First-principles data

- GdBiS3 (R3c): r²SCAN+rVV10 (remark: the magnetic order is undecided) largest atomic magnetic moment 6.96 μB, μ_0M 0.00 T, E(lowest non-FM order) − E(FM) 0.0 meV per magnetic atom
- BiNiO5As (P-1): r²SCAN+U+rVV10 largest atomic magnetic moment 1.71 μB, μ_0M 0.00 T, E(lowest non-FM order) − E(FM) -4 meV per magnetic atom
- La3Ni6Al2 (Im-3m): DFT (r2SCAN) largest atomic magnetic moment 0.08 μB, μ_0M 0.09 T, modulus of the electron spin polarization P(E_F) 33 %, E(lowest non-FM order) − E(FM) 5 meV per magnetic atom
- V2RhS4 (C2/m): r²SCAN+rVV10 largest atomic magnetic moment 1.52 μB, μ_0M 0.00 T, modulus of the electron spin polarization P(E_F) 0.00 %, E(lowest non-FM order) − E(FM) -117 meV per magnetic atom
- CuPt3S4O16 (P-1): DFT (r2SCAN) (remark: the magnetic order is undecided) largest atomic magnetic moment 0.67 μB, μ_0M 0.03 T, E(lowest non-FM order) − E(FM) -2 meV per magnetic atom
- Ba2Ni2Ga (P-3m1): r²SCAN+rVV10 (remark: the magnetic order is undecided) largest atomic magnetic moment 0.04 μB, μ_0M 0.05 T, modulus of the electron spin polarization P(E_F) 4 %
- Pt3Co7 (C2/m): DFT (r2SCAN) largest atomic magnetic moment 2.15 μB, μ_0M 1.41 T, modulus of the electron spin polarization P(E_F) 65 %, E(lowest non-FM order) − E(FM) 75 meV per magnetic atom
- GaCoZr (P-62m): DFT (r2SCAN) (remark: the magnetic order is undecided) largest atomic magnetic moment 0.98 μB, μ_0M 0.07 T, modulus of the electron spin polarization P(E_F) 6 %, E(lowest non-FM order) − E(FM) -27 meV per magnetic atom
- CrK2RbO4 (Fmm2): r²SCAN+U (remark: the magnetic order is undecided) largest atomic magnetic moment 0.77 μB, μ_0M 0.00 T, E(lowest non-FM order) − E(FM) 0.0 meV per magnetic atom
- MoIn7Hg16Ag8Se32 (P1): r²SCAN+rVV10 largest atomic magnetic moment 1.66 μB, μ_0M 0.00 T, modulus of the electron spin polarization P(E_F) 0.00 %, E(lowest non-FM order) − E(FM) -4 meV per magnetic atom
- ZnMnO3 (R-3): r²SCAN+rVV10 (remark: the magnetic order is undecided) largest atomic magnetic moment 2.52 μB, μ_0M 0.72 T, E(lowest non-FM order) − E(FM) 0.0 meV per magnetic atom
- Ba9Sn3O2 (P-3m1): DFT (r2SCAN) (remark: the magnetic order is undecided) largest atomic magnetic moment 0.03 μB, μ_0M 0.03 T, modulus of the electron spin polarization P(E_F) 2 %
- Ni3Fe3P2 (C2): DFT (r2SCAN) largest atomic magnetic moment 2.77 μB, μ_0M 0.00 T, modulus of the electron spin polarization P(E_F) 0.00 %, E(lowest non-FM order) − E(FM) -9 meV per magnetic atom
- Mo3Nb8RuO32 (P1): DFT (r2SCAN) (remark: the magnetic order is undecided) largest atomic magnetic moment 0.73 μB, μ_0M 0.00 T, E(lowest non-FM order) − E(FM) -1 meV per magnetic atom
- CoBaTeO6 (P312): r²SCANh (remark: the magnetic order is undecided) largest atomic magnetic moment 0.86 μB, μ_0M 0.00 T, E(lowest non-FM order) − E(FM) -1 meV per magnetic atom
- Eu2MnSi2O7 (P-421m): DFT (r2SCAN) largest atomic magnetic moment 6.77 μB, μ_0M 0.62 T, E(lowest non-FM order) − E(FM) -14 meV per magnetic atom; vs measured: ordered moment = 7.3 μB (for Eu, 3 K, neutron powder diffraction), saturation moment per atom = 0.75 μB (powder, M(H) up to 9 T at 1.8 K)
- Co4Sc3P4 (Immm): DFT (r2SCAN) largest atomic magnetic moment 0.54 μB, μ_0M 0.00 T, modulus of the electron spin polarization P(E_F) 0.00 %, E(lowest non-FM order) − E(FM) -9 meV per magnetic atom
- Ba16MnZr7O32 (P4/mmm): r²SCAN0 (remark: the magnetic order is undecided) largest atomic magnetic moment 2.74 μB, μ_0M 0.04 T
- Al4CoCe (Pmma): DFT (r2SCAN) (remark: the magnetic order is undecided) largest atomic magnetic moment 0.91 μB, μ_0M 0.12 T, modulus of the electron spin polarization P(E_F) 72 %, E(lowest non-FM order) − E(FM) 2 meV per magnetic atom
- V4Nb4Ba7NaO24 (Cm): hybrid DFT (HSE06) largest atomic magnetic moment 1.50 μB, μ_0M 0.07 T, E(lowest non-FM order) − E(FM) -20 meV per magnetic atom
- pyrochlore Mo2Gd2O7: r²SCANh (remark: the magnetic order is undecided) largest atomic magnetic moment 6.87 μB, μ_0M 1.52 T, E(lowest non-FM order) − E(FM) 1 meV per magnetic atom; vs measured: ordered moment = 5.7 μB (pyrochlore, for Gd, saturation value, neutron diffraction), saturation moment per atom = 1.436 μB (cubic pyrochlore, powder, 2.5 K, magnetisation)
- AlRu2O6 (P321): DFT (r2SCAN) (remark: the magnetic order is undecided) largest atomic magnetic moment 1.23 μB, μ_0M 0.00 T, modulus of the electron spin polarization P(E_F) 0.00 %, E(lowest non-FM order) − E(FM) -123 meV per magnetic atom
- AlNi6Mn (P4/mmm): DFT (r2SCAN) largest atomic magnetic moment 3.53 μB, μ_0M 0.85 T, modulus of the electron spin polarization P(E_F) 22 %, E(lowest non-FM order) − E(FM) 26 meV per magnetic atom; vs measured: Mn0.5Al0.5Ni3 (alloy, Pm-3m): saturation moment per atom = 0.465 μB (Spontaneous magnetisation extrapolated to 0 K)
- W2CoYO8 (P2): r²SCAN+U (remark: the magnetic order is undecided) largest atomic magnetic moment 2.57 μB, μ_0M 0.00 T, E(lowest non-FM order) − E(FM) -44 meV per magnetic atom
- Ni2Ba2Si (R-3m): DFT (r2SCAN) largest atomic magnetic moment 0.08 μB, μ_0M 0.00 T, modulus of the electron spin polarization P(E_F) 0.00 %
- Ce3Co2Si4 (C2/m): DFT (r2SCAN) largest atomic magnetic moment 0.83 μB, μ_0M 0.03 T, modulus of the electron spin polarization P(E_F) 7 %
- Ti2AuAl (I4/mmm): DFT (r2SCAN) largest atomic magnetic moment 0.88 μB, μ_0M 0.40 T, modulus of the electron spin polarization P(E_F) 31 %, E(lowest non-FM order) − E(FM) 16 meV per magnetic atom
- NiSc6Te2 (P-62m): DFT (r2SCAN) (remark: the magnetic order is undecided) largest atomic magnetic moment 0.06 μB, μ_0M 0.04 T, modulus of the electron spin polarization P(E_F) 19 %, E(lowest non-FM order) − E(FM) 1 meV per magnetic atom
- FeTiGe (P-62m): DFT (r2SCAN) largest atomic magnetic moment 2.29 μB, μ_0M 0.00 T, modulus of the electron spin polarization P(E_F) 0.00 %, E(lowest non-FM order) − E(FM) -92 meV per magnetic atom
- VFeTe2 (P2_1/c): DFT (r2SCAN) (remark: the magnetic order is undecided) largest atomic magnetic moment 2.94 μB, μ_0M 0.00 T
- Sc2FeSi2 (C2/m): r²SCAN+rVV10 largest atomic magnetic moment 1.87 μB, μ_0M 0.00 T, modulus of the electron spin polarization P(E_F) 0.00 %, E(lowest non-FM order) − E(FM) -70 meV per magnetic atom
- Zr3Y2Ge4 (Pnma): r²SCAN+rVV10 largest atomic magnetic moment 0.32 μB, μ_0M 0.09 T, modulus of the electron spin polarization P(E_F) 11 %, E(lowest non-FM order) − E(FM) 6 meV per magnetic atom